DFT results

When cubic BaTiO3 in Pm-3m, no. 221 is calculated with PBEsol, the volume is 13 A^3/atom. As measured, it has a volume of 12.87 Å³/atom (diffraction).
We ran optB86b-vdW on defect chalcopyrite ZnGa2S4 in I-4, no. 82 and found that its lattice parameter along the a axis is 5.293 angstrom and its unit-cell edge length c is 10.401 angstrom. Experimentally, ZnGa2S4 (I-4) has a = 5.274, c = 10.44 Å (defect chalcopyrite, 298 K, structure assignment uncertain).
When LaSbS2Br2 in P21/c, no. 14 is calculated with HSE06+D3, the computed band gap is 3.0 eV.
We ran PBE on HoFeO3 in Pnma, no. 62 (remark: in its own antiferromagnetic order; 4f moments left out) and found that its magnetization M is 0.0 μ_B/atom. When HoFeO3 (Pnma) is measured, the saturation moment per atom is 0.0082 μB (orthoferrite, in a saturating field, weak ferromagnetic moment of canted antiferromagnet).
When Re2Al in I4/mmm, no. 139 is calculated with r2SCAN, the E_f is -0.3 eV/atom.
When CoGa2O4 in Imma, no. 74 is calculated with rVV10, the E_f is -1.6 eV/atom.
We ran HSEsol on θ-CuAl2 in I4/mcm, no. 140 and found that its lattice parameter along the a axis is 6.044 angstrom and its unit-cell edge length c is 4.730 angstrom. Experimentally, CuAl2 (I4/mcm) has a = 6.054, c = 4.894 Å (θ, tetragonal).
We ran rev-vdW-DF2 on wittichenite (BiCu3S3) and found that its volume is 19 A^3/atom. As measured, BiCu3S3 (P212121) has a volume of 19.26 Å³/atom (diffraction).
We ran MS2 on Ba3ThSe7 in Imm2, no. 44 and found that its lattice parameter along the a axis is 5.816 angstrom, its lattice parameter b is 12.510 angstrom and its unit-cell edge length c is 9.562 angstrom.
We ran r2SCAN+D4 on monoclinic CuO and found that its E_f is -0.8 eV/atom. In experiments on CuO (C2/c), the formation enthalpy is -155 kJ/mol, or -0.803 eV/atom (298 K, rounded value given as exercise data).
We ran MS2 on CdI2-type TiTe2 and found that its lattice parameter along the a axis is 3.732 angstrom and its unit-cell edge length c is 6.626 angstrom. In the lab, it shows a = 3.782, c = 6.552 Å (hexagonal).
When HgIn2Se4 in I-4, no. 82 is calculated with SCAN, the volume is 29 A^3/atom. As measured, it has a volume of 28.00 Å³/atom (diffraction).
We ran r2SCAN on m-LaVO4 and found that its computed band gap is 3.9 eV. In the lab, it shows a band gap of 3.4 eV (monoclinic monazite, powder, 300 K, diffuse reflectance).
When β-FeB in Pnma is calculated with RPBE, the volume is 8 A^3/atom. As measured, FeB (Pnma) has a volume of 8.23 Å³/atom (300 K, diffraction).
We ran PBE0 on NaCl-type LuN and found that its E_f is -1.9 eV/atom. In experiments on LuN (Fm-3m), the formation enthalpy is -339 kJ/mol (rock salt).
When Ba3Ta2Se9 in P21/c, no. 14 (r2SCAN+rVV10 optimized structure) is calculated with HSE06 with spin-orbit coupling, the computed direct band gap is 1.89 eV. Experiment gives it a band gap of 1.6 eV (monoclinic Ba3TM2Se9 type, powder, 298 K, UV-vis diffuse reflectance).